First-principles data

Calculations on HfSiC₂ (#115) (on the lattice of MoSiC2) with PBE yield a theoretical band gap of 0.00 eV.
With MACE-MPA-0 (machine-learned potential), we obtain for rhombohedral BiFeO₃ (#161) (+1% biaxial strain in the (0001) plane) a total energy per atom referenced to zero strain of 2.275 meV per atom and an average of the two in-plane principal stresses (tension taken as positive) of 2.774 GPa.
With PBE, we obtain for Hg₂ZnTe₃ (#5) (+1% uniaxial strain along [100]) an average electron effective mass of 0.23 m0.
Calculations on MnAs₃O₉ (#2) with PBE+U yield a theoretical k-mesh bandgap (can be wider than the actual bandgap, values under 0.1 eV given as 0) of 1.15 eV.
Calculations on AgAl (#187) (+2.4% biaxial strain in the (0001) plane, other dimensions held) with PBE (remark: without LO-TO splitting) yield a highest optical phonon frequency at Γ of 230 cm^-1.
Calculations on CsCl-type FeAl (+2.4% biaxial strain in the (001) plane) with r²SCAN yield a net magnetic moment μ of 0.88 μB/atom.
With MACE-MPA-0 (machine-learned potential), we obtain for ordered MnGa₀.₇₅Al₀.₂₅ (#47) a lowest zone-center optical phonon frequency (negative if imaginary) of 100.0 cm^-1.
With PBE, we obtain for ordered CoGe₀.₅Si₀.₅ (#123) a near-Fermi-level density of states (DOS, window half-width ≈ 0.2 eV) of 0.530 states/eV per atom, a mean Fermi velocity ⟨v_F⟩ of 3.848 10⁵ m/s, a near-E_F spin polarization of -17.88 % and a maximum local spin moment of 0.510 Bohr magnetons.
With rev-vdW-DF2, we obtain for W₂Mo₂S₃Te₅ (#6) a formation energy of -0.42 eV per atom.
Calculations on diopside (CaMgSi₂O₆) (#15) (+2% biaxial strain in the (001) plane, other dimensions held) with HSE06@PBE yield a theoretical minimum direct band gap of 6.956 eV.
With PET-OMAD-S (machine-learned potential), we obtain for ordered Sn₀.₂₅Ge₀.₇₅O₂ (#71) (+2.4% uniaxial strain along [010], other dimensions held) a total energy per atom referenced to zero strain of 7.297 meV per atom and a uniaxial tensile stress (negative in compression) of 9.296 GPa.
Calculations on K₂CrF₄ (#69) with PBEsol (remark: not the ground state) yield a ρ_calc of 3.022 g cm⁻³, a nearest-neighbor distance averaged over all atoms of 2.182 Å, a cell parameter a of 5.993 Å, a b of 5.994 Å, a c-axis length of 12.62 Å and an average Cr-site bond length (6 nearest neighbors) of 2.068 Å.
Calculations on Ge₂SnSe₂Te (#44) with PBEsol yield a mean atomic volume of 24.9 Å^3/atom.
With PBEsol, we obtain for Cu₂Sc₂S₃Se (#5) (-1% uniaxial strain along [100]) (remark: doubtful) a uniaxial tensile stress (negative in compression) of -0.280 GPa.
With PBE, we obtain for RuCo₃Si₄ (#146) (+2% biaxial strain in the (0001) plane) a lattice strain perpendicular to the (0001) planes of -1.537 %.
Calculations on Zr10AlIn6Sn (P-31m) with vdW-DF-cx yield a theoretical band gap of 0.00 eV.
With r²SCAN+D3(BJ), we obtain for Td-TaIrTe₄ a formation energy of -0.42 eV per atom.
Calculations on AgBiNCl (#160) with rev-vdW-DF2 yield a mean atomic volume of 19.5 Å^3/atom.
Experiment gives unstrained WS2 (R3m) a volume of 17.74 Å³/atom (diffraction). With GFN1-xTB (tight binding), we obtain for rhombohedral WS₂ (-2.4% biaxial strain in the (0001) plane) a mean atomic volume of 16.3 Å^3/atom.
Calculations on Ge₂SiC (#187) (at 1 GPa) with r²SCAN+D3(BJ) (remark: without LO-TO splitting) yield a highest optical phonon frequency at Γ of 511 cm^-1.
Calculations on PtPdSi₂ (#26) (+1.5% uniaxial strain along [010]) with MACE-MPA-0 (machine-learned potential) yield a total energy per atom referenced to zero strain of 1.609 meV per atom and a uniaxial tensile stress (negative in compression) of 2.287 GPa.
Calculations on c-BN with PBE yield a directionally averaged hole effective mass (harmonic mean) of 0.522 m0.
As measured, unstrained W0.5Mo0.5Se2 (alloy, P63/mmc) has a smallest direct gap of 1.56 eV (optical absorption at room temperature). With HSE06, we obtain for ordered W₀.₅Mo₀.₅Se₂ (#187) (+1.5% biaxial strain in the (0001) plane) a theoretical minimum direct band gap of 1.706 eV.
Calculations on HfMoO₅ (#12) (Cm order with 86% unlike pairs) with PET-MAD-S 1.6 (machine-learned potential) yield a VRH shear modulus G of 38.86 GPa, an isotropic Young's modulus in the Voigt–Reuss–Hill (VRH) scheme of 104.3 GPa, a maximum phonon frequency at Γ (simulation cell) of 956.4 cm^-1 and an energy per atom referenced to the Pm atomic arrangement of -92.23 meV per atom.
Calculations on a free-standing 2D crystal of InSbS₃ (on the lattice of InSbSe3) with MACE-MPA-0 (machine-learned potential) yield a lowest zone-center optical phonon frequency (negative if imaginary) of -36.99 cm^-1.
With r²SCAN, we obtain for CdHg₂Zn₂S₅ (#44) (-0.75% biaxial strain in the (010) plane) a mean atomic volume of 22.9 Å^3/atom.
With rev-vdW-DF2, we obtain for WMo6C7 (P-6m2) a near-Fermi-level density of states (DOS, window half-width ≈ 0.4 eV) of 0.217 states/eV per atom.
Calculations on NbCrN₂ (#25) with PBEsol yield a near-Fermi-level density of states (DOS, window half-width ≈ 0.2 eV) of 0.453 states/eV per atom and a mean Fermi velocity ⟨v_F⟩ of 2.706 10⁵ m/s.
Calculations on LaSc₂BiO₆ (#155) (on the lattice of LaTi2BiO6) with PBEsol yield a nearest-neighbor distance averaged over all atoms of 2.081 Å and an average Sc-site bond length (6 nearest neighbors) of 2.030 Å.
Calculations on ordered Mg₀.₅Zn₀.₅O (#123) (+1% uniaxial strain along [100]) with LDA yield a lowest zone-center optical phonon frequency (negative if imaginary) of 184.4 cm^-1 and an average high-frequency dielectric constant of 4.158.
Calculations on ordered Sn₀.₂₅Si₀.₇₅C (#38) (+0.8% uniaxial strain along [100]) with SevenNet-l3i5 (machine-learned potential) yield a lowest zone-center optical phonon frequency (negative if imaginary) of 151.6 cm^-1.
Calculations on BiPFe₂O₆ (#160) (spins ferromagnetic) with PBEsol yield a theoretical band gap of 0.00 eV.